orthorhombic Na9Ga4 (No. 63); r2SCAN; density 2.401 g/cm³; average distance from each atom to its closest neighbor 2.891 Å; unit-cell parameter a 5.339 Å; length of lattice vector b 9.252 Å; unit cell dimension c 27.20 Å; mean radius of the first coordination shell around the gallium site 3.060 Å
monoclinic MoReS2Se2 (No. 6); PBE; density of states N(E) averaged over approximately EF ± 0.4 eV 0.183 states/eV per atom
monoclinic Si8CGe7 (No. 5), +1.5% biaxial strain in the (001) plane, other dimensions held; PBEsol (remark: doubtful: the gap is so narrow that the bands may be inverted); hole effective mass (harmonic mean over directions) 0.179 m_0
rhombohedral Ga3Al2P3As2 (No. 160); PET-OMAD-S+D3(BJ) (machine-learned potential); atomic volume 21 Å³/atom
orthorhombic MgAgCu (No. 74); EAM (force field); lowest zone-centre optic mode frequency (negative when imaginary) -34.52 1/cm
YCl3, atomically thin sheet, -1.5% biaxial strain in its plane; LDA (VWN); electron effective mass 1.90 m_0
trigonal LiAlS2 (No. 156); PBEsol; G_VRH 17.79 GPa; Hill Young's modulus EH 46.95 GPa; elastic modulus C11 86.17 GPa; elastic modulus C12 40.71 GPa; elastic modulus C13 22.93 GPa
orthorhombic In5P3As2 (No. 44); PBEsol; Debye temperature (elastic) 269.3 K
monoclinic La2ScFeO6 (No. 6); WC; maximum atom-resolved spin moment 3.460 μ_B
cubic Ni2AgSn (No. 225), +2.4% biaxial strain in the (110) plane; PET-OMat-S (machine-learned potential); energy relative to the unstrained structure 9.768 meV atom⁻¹; avg. in-plane stress (+ = tension) 4.146 GPa
tetragonal Ni2TeO6 (No. 136); MACE-MPA-0 (machine-learned potential); G_VRH 65.14 GPa; Hill Young's modulus EH 166.9 GPa; elastic modulus C11 168.1 GPa; elastic modulus C12 88.18 GPa; elastic modulus C13 95.35 GPa; elastic modulus C33 283.5 GPa
cubic FeCr2S4 (No. 227), +1.2% uniaxial strain along [110]; HSE06; maximum atom-resolved spin moment 3.243 μ_B [experiment: FeCr2S4 (Fd-3m): ordered moment 4.2 μB (for Fe, at 4.2 K, by neutron diffraction, on a powder)]
cubic InSe (No. 216); PBE+D3(BJ); density of states N(E) averaged over approximately EF ± 0.2 eV 0.594 states/eV per atom; Fermi-surface average of vF 4.785 10⁵ m/s; energy difference ΔE with respect to the R3m phase 259.3 meV atom⁻¹
trigonal Cd4GeSiO8 (No. 156); LDA; hole effective mass (harmonic mean over directions) 1.357 m_0
h-MgO (No. 194), at 12 GPa; SevenNet-0 (machine-learned potential); lowest zone-centre optic mode frequency (negative when imaginary) 282.6 1/cm
cubic perovskite CsMgF3, +3% uniaxial strain along [111], other dimensions held; MACE-MPA-0 (machine-learned potential); energy relative to the unstrained structure 4.789 meV atom⁻¹; applied uniaxial stress (σ > 0 for tension) 3.269 GPa